DFT results

RhCu2Zn3 in #123 was studied in DFT (r2SCAN), where its resistivity from phonons at 300 K (in the basal plane) equals 6.889 μΩ cm, its resistivity from phonons at 300 K (along c) equals 7.008 μΩ cm, its electron-phonon coupling constant λ equals 0.259 and its electrons' mean free path at 300 K equals 14.88 nm.

Within DFT (r2SCAN), tetragonal lead(II) titanate (uniaxial strain ∥ [100]: -1.2%) is found to have a volume of 13.2 Å³ per atom. Measurements on unstrained PbTiO3 (P4mm) find a volume of 12.66 Å³/atom (90 K, diffraction).

MgZnSSe in #25 (pressure: 2 GPa) was studied in PET-MAD-S 1.6 (machine-learned potential), where its volume equals 22.0 Å³ per atom.

Within DFT (r2SCAN), NaLuS2 in R-3m (+3% biaxial strain in the (0001) plane) is found to have a theoretical smallest direct gap of 3.665 eV.